Simulation summary

crystal, space group, system, theory, result, measured
YIr2O6, P-31m, -, r²SCAN, site magnetic moment (max.) 0.63 μB; magnetisation μ0M 0.00 T; FM stabilisation energy against the most favourable competing order -9 meV per magnetic atom, -
Cs8MoAs14O4, C2, -, HSE, calculated minimum direct band gap 2.13 eV; calculated electronic band gap Eg with SOC included 2.09 eV, -
Gd4O5, No. 164, -, r²SCAN, formation energy -3.4 eV/atom, -
YFeSiO5, No. 15, (100) slab, r²SCAN, surface formation energy 0.6 J m⁻², -
ordered In0.125Ga0.875As, No. 216, -, HSE, magnetic moment 0.0 μ_B/atom, -
O1-NiO2, No. 164, -, r2SCAN+U+rVV10, density ρ 5.21 g/cm^3, -
Lu3O4, No. 227, -, r²SCAN, magnetic moment 0.0 μ_B/atom, -
NiFe2SiO6, No. 2, -, r2SCAN+U, volume per atom 10 A^3/atom, -
AuBS2, Cc, -, r²SCAN, formation energy -0.2 eV/atom, -
CoSb2-type RhP2, -, -, HSE, calculated minimum direct band gap 1.16 eV; calculated electronic band gap Eg with SOC included 0.86 eV, "band gap 1.0 eV (298 K, one-figure value compiled from Landolt-Börnstein)"
Sr3ZrSe5, No. 14, -, r²SCAN, density ρ 4.33 g/cm^3; energy relative to the most stable decomposition products 30 meV atom⁻¹; atomisation energy per atom 4.71 eV/atom, -
NaSr3Ti2V2N8, P4mm, -, r²SCAN, calculated minimum direct band gap 0.43 eV; calculated electronic band gap Eg with SOC included 0.00 eV, -